Computed values

According to mBEEF, SrAu5 (space group F-43m) has an atomic volume of 20 Å³/atom. As measured, SrAu5 (P6/mmm) has a volume of 21.10 Å³/atom (diffraction).
At the LDA level, Ta₆CN₅ (space group R32, #155) shows a computed bandgap of 0.0 eV.
At the r²SCAN level, half-Heusler TaPtGa shows a CBM effective mass of 0.22 m_e.
At the PET-OMat-S+D3(BJ) (machine-learned potential) level, MgVO₃ (space group Cmcm, #63) (uniaxial strain ε = -1% along [001]) shows a softest optical mode frequency at q = 0 (negative if unstable) of 83.15 cm⁻¹.
According to MACE-MPA-0 (machine-learned potential), InGa₂AlP₄ (space group C2/m, #12) has an atomic volume of 18 Å³/atom.
According to r²SCAN+rVV10, Ca₂Cu₄SeS₃ (space group Cm, #8) has a mh* (harmonic average over directions) of 0.442 m_e and an enthalpy of mixing ΔH_mix from the P3̄m1 end members CaCu₂S₂ and CaCu₂Se₂ of 5.159 meV per atom.
At the r²SCAN+SOC level, Ag₆Ga (space group C2/m, #12) (remark: doubtful: it includes the strain energy of another functional's geometry) shows a ΔEf of 0.0 eV/atom.
At the GW (G0W0 from PBEsol) level, TaV (space group Pm3̄m, #221) (1:1 superlattice) shows a computed bandgap of 0.0 eV.
At the r²SCAN level, CaNiF₆ (space group R3̄, #148) shows a softest optical mode frequency at q = 0 (negative if unstable) of 119.3 cm⁻¹, a mean electronic dielectric constant ε∞ of 2.703 and a long-wavelength index of refraction (isotropic average) of 1.644.
At the PBEsol level, Mg₂Cd₃S₄Se (space group Imm2, #44) shows a ΔEf of -0.9 eV/atom.
At the LDA level, CdAs₂ (cadmium diarsenide) (space group I4₁22, #98) (uniaxial strain ε = -0.75% along [110]) shows a strain energy of 0.280 meV per atom and an axial stress under uniaxial loading (tensile positive) of -0.493 GPa.
At the HSEsol level, Ta2WSiC4 (space group P3m1) (-0.8% biaxial strain in the (0001) plane) shows an atomic volume of 12 Å³/atom.
At the LAK level, Mg4PdAu3Al2 (space group C2) shows a N(E) within ~0.4 eV of EF of 0.310 states/eV per atom.
At the HSE06 level, Ga₃AlP₂As₂ (space group P3m1, #156) shows a computed Eg^dir of 1.866 eV.
According to r²SCAN+D4, ordered Mg₀.₅Cd₀.₅Se (space group Pmmn, #59) has a mean electronic dielectric constant ε∞ of 7.469 and a long-wavelength index of refraction (isotropic average) of 2.733.
At the r²SCAN level, BaGeO₃ (barium germanate) (space group R3̄, #148) ((112̄0) biaxial strain, ε = +0.5%) shows a c-axis lattice parameter of 17.51 Å, a mass density of 6.016 g/cm³, an average nearest-neighbor distance of 2.039 Å, a smallest first-neighbour distance of barium of 2.497 Å, a maximum first-shell bond length around barium of 2.500 Å and a strain perpendicular to the (112̄0) plane of -0.394 %. Measurements on unstrained BaGeO3 (hexagonal) find a density of 4.73 g/cm³.